Simulation summary

[SevenNet-l3i5 (machine-learned potential)] palladium monoselenide (F-43m): V/N = 22.8 Å3/atom; vs observed: PdSe (P42/mbc): volume 19.50 Å³/atom (153 K, diffraction)
[r2SCAN] HfWTi2O8 (Cmmm): maximum first-shell O–neighbour separation r_max = 2.091 Å
[optB88-vdW] ordered WSe1.5S0.5 (Cm), (100) biaxial strain, ε = -3%: reciprocal of the direction-averaged inverse hole effective mass = 1.055 m₀, strain-induced change in total energy = 28.45 meV per atom, mean in-plane normal stress in the tension-positive convention = -7.667 GPa
[GFN1-xTB (tight binding)] CoNi2Si6 (I4/mmm): V/N = 14.4 Å3/atom
[r2SCAN+rVV10] B1-MoN (Fm-3m): calculated band gap E_g = 0.00 eV; vs observed: band gap 0 eV (B1, a metal, no gap)
[r2SCAN+rVV10] Na2CoSnO4 (C2/m), (001) biaxial strain, ε = -2% (remark: doubtful): conduction-band effective mass = 0.70 m₀
[Stillinger-Weber (force field)] CdZnSeTe (R3m), +0.5% uniaxial strain along [1-100]: strain-induced change in total energy = 0.145 meV per atom, longitudinal stress in uniaxial tension (+) or compression (−) = 0.333 GPa
[LDA (VWN)] palladium, pressurized to 2.5 GPa: DOS within ~0.2 eV of E_F = 2.095 states/eV per atom, average v_F = 3.062 10⁵ m/s, orientationally averaged unscreened plasma frequency = 7.593 eV, orientation-averaged ρλ product = 3.981 10⁻¹⁶ Ω m²; vs observed: Pd (Fm-3m) at ambient pressure: plasma energy 5.5 eV
[EAM (force field)] Fe3PtPd4 (P4/mmm): V/N = 13.6 Å3/atom
[PBEsol] HfPdAl (F-43m): DOS within ~0.2 eV of E_F = 1.783 states/eV per atom, average v_F = 1.521 10⁵ m/s
[PBE] PbTi2SnO6 (Fm-3m) (remark: doubtful): conduction-band effective mass = 0.66 m₀
[PBE] zinc-blende beryllium monoxide, +1.6% (111) biaxial strain, out-of-plane dimension fixed: lowest optical-branch frequency at the BZ center (negative for an imaginary mode) = 647.8 cm-1, ⟨ε_∞⟩ = 3.117; vs observed: unstrained BeO (P63mc): electronic permittivity 2.9 (square of refractive index)